Sr₂AlSbO₆ [#225] (under uniaxial strain of +2.25% in the [110] direction) was studied in LAK, where its volume per atom equals 12 Å³ per atom.
Al4As3Sb [Amm2] (on the lattice of Ga4As3Sb) was studied in DFT (PBEsol), where its computed band gap equals 0.7 eV.
Within r²SCAN+rVV10, HfTa2WC4 [R3m] is found to have a near-Fermi-level density of states (DOS, window half-width ≈ 0.2 eV) of 0.293 states/eV per atom.
TaNbMo₂Al₁₂ [#47] was studied in DFT (r2SCAN), where its volume per atom equals 15 Å³ per atom.
Experiment gives unstrained SiO2 (P6222) a volume of 13.23 Å³/atom (diffraction). SiO₂ [#181] (under uniaxial strain of +1.5% in the [11̄00] direction) was studied in DFT (LDA), where its volume per atom equals 13 Å³ per atom.
In₃GaAl₂N₆ [#8] (-1.2% (001) biaxial strain) was studied in DFT (PBEsol), where its volume per atom equals 13 Å³ per atom.
Sr₂ZrTiO₆ [#225] (-1% (111) biaxial strain) was studied in PET-OMat-S+D3(BJ) (machine-learned potential), where its strain energy E_s equals 2.467 meV atom⁻¹ and its mean in-plane stress σ_∥ (positive = tensile) equals -3.058 GPa.
Within PET-OMat-S (machine-learned potential), 14H-SiC (+2% (0001) biaxial strain) is found to have a strain energy E_s of 14.17 meV atom⁻¹ and a mean in-plane stress σ_∥ (positive = tensile) of 10.36 GPa.
Within WC, bcc Cr is found to have a near-Fermi-level density of states (DOS, window half-width ≈ 0.2 eV) of 0.674 states/eV per atom and a mean carrier speed at the Fermi energy of 5.453 10⁵ m/s.
Within DFT (PBE), RhO2 [P42/mnm] (+2.25% uniaxial strain along [110]) is found to have a near-Fermi-level density of states (DOS, window half-width ≈ 0.2 eV) of 0.619 states/eV per atom.
Within optB88-vdW, ordered WSe₁.₅Te₀.₅ [#44] (ordered, space group Imm2, 29% unlike pairs) is found to have an E_rel (reference: Imm2 ordering, 36% unlike pairs) of 0.156 meV atom⁻¹.
GaAl₂As₃ [#8] (ordered, space group Cm, 39% unlike pairs) was studied in DFT (PBE), where its formation energy per atom equals -0.5 eV per atom.
Within DFT (r2SCAN), cubic perovskite CsMgF₃ is found to have a Voigt–Reuss–Hill shear modulus of 43.65 GPa, an aggregate Young's modulus Y (VRH) of 109.6 GPa, a second-order elastic constant C11 of 114.4 GPa, a second-order elastic constant C12 of 54.77 GPa and a second-order elastic constant C44 of 56.37 GPa.
Nb4C3Hf [P63/mmc] (+3% biaxial strain in the (0001) plane) was studied in DFT (LDA), where its near-Fermi-level density of states (DOS, window half-width ≈ 0.4 eV) equals 0.640 states/eV per atom.
In the lab, unstrained AsI3 (R-3) shows a band gap of 2.31 eV (90 K, indirect, optical absorption). rhombohedral AsI₃ [#148] (fixed SbI₃ cell) was studied in PBE+D3, where its computed band gap equals 2.1 eV.
Within SevenNet-l3i5+D3(BJ) (machine-learned potential), Cs₂Sn₂Br₃I₃ [#65] (under uniaxial strain of -0.5% in the [100] direction) is found to have a volume per atom of 43 Å³ per atom.
Pb3HgMgTe5 [R3m] (at 4 GPa) was studied in MACE-MPA-0 (machine-learned potential), where its volume per atom equals 30 Å³ per atom.
LiYCu4 [F-43m] (-1.5% uniaxial strain along [110]) was studied in DFT (PBEsol), where its ρ equals 6.633 g/cm3, its ⟨d_NN⟩ equals 2.600 Å, its smallest first-neighbour distance of copper equals 2.431 Å, its maximum distance from Cu to its first-shell neighbors equals 2.543 Å and its average transverse strain equals 0.557 %.
As measured, unstrained BaTiO3 (P4mm) has an electronic permittivity of 5.8 (from n squared). As measured, unstrained BaTiO3 (perovskite, P4mm) has a refractive index of 2.4. As measured, unstrained BaTiO3 (tetragonal, P4mm) has a size of the birefringence of 0.055 (single crystal, 298 K, negative, n_c - n_a = -0.055). tetragonal perovskite BaTiO₃ (ε_biax = +1.5% in the (001) plane, all other strains zero) was studied in DFT (PBE), where its softest optical mode frequency at q = 0 (negative if unstable) equals -211.8 cm^-1, its direction-averaged optical dielectric constant equals 5.812, its orientationally averaged refractive index in the long-wavelength limit equals 2.411 and its extraordinary minus ordinary refractive index equals -0.232.
Within PBE+D3(BJ), MgAl₂ [#69] is found to have a volume per atom of 18 Å³ per atom.
Within GFN1-xTB (tight binding), Ga4AlP4As [Imm2] is found to have a volume per atom of 22 Å³ per atom.
Within Stillinger-Weber (force field), ordered ZnS₀.₅Te₀.₅ [#156] (-2.25% (112̄0) biaxial strain) is found to have a softest optical mode frequency at q = 0 (negative if unstable) of 83.59 cm^-1.
RbCaBr₂I [#51] (under uniaxial strain of +1.2% in the [001] direction) was studied in DFT (PBE), where its unit-cell edge length a equals 8.404 Å, its cell length b equals 5.700 Å, its unit-cell edge length c equals 8.595 Å, its ρ equals 3.325 g/cm3, its ⟨d_NN⟩ equals 3.086 Å and its smallest first-neighbour distance of rubidium equals 3.703 Å.
Within DFT (PBEsol), BaFeSn₂O₆ [#123] is found to have a net magnetization of 0.4 μB per atom.
Ca2ScVO6 [I4/m] (-1% biaxial strain in the (001) plane) was studied in DFT (PBE), where its volume per atom equals 12 Å³ per atom.
Mn3FeSb4 [P2/m] was studied in DFT (PBE), where its ρ equals 7.492 g/cm3, its ⟨d_NN⟩ equals 2.689 Å, its unit-cell edge length a equals 5.473 Å, its cell length b equals 4.094 Å, its unit-cell edge length c equals 7.001 Å and its lattice parameter β (conventional cell) equals 90.07 degrees.
Within DFT (r2SCAN), ZrNb₂MoN₄ [#8] (+1% (100) biaxial strain) is found to have a unit-cell edge length a of 12.55 Å, a cell length b of 3.025 Å, a unit-cell edge length c of 5.146 Å, a ρ of 7.954 g/cm3, a ⟨d_NN⟩ of 2.215 Å and a smallest first-neighbour distance of zirconium of 2.264 Å.
As measured, unstrained Cu2O (cuprite, Pn-3m) has a density of 6.1 g/cm³ (specific gravity). Within DFT (PBEsol), cuprite (Cu₂O) (under uniaxial strain of +2% in the [110] direction) is found to have a ρ of 6.198 g/cm3, a ⟨d_NN⟩ of 1.840 Å, a smallest first-neighbour distance of oxygen of 1.839 Å, a maximum distance from O to its first-shell neighbors of 1.841 Å and an average transverse strain of -0.998 %.
Within hybrid DFT (HSE06), SnWO₅ [#26] (+3% (100) biaxial strain) is found to have a computed band gap of 3.6 eV.
Within PBE+U, Ta₃VO₁₀ [#25] is found to have a computed smallest direct gap of 1.731 eV.
A nanosheet of ordered Mo₀.₅W₀.₅Te₂ was studied in DFT (PBEsol), where its ionization potential equals 4.9 eV.
ordered Sn₀.₂Si₀.₈C [#156] was studied in GFN1-xTB (tight binding), where its m_e* equals 0.75 m0.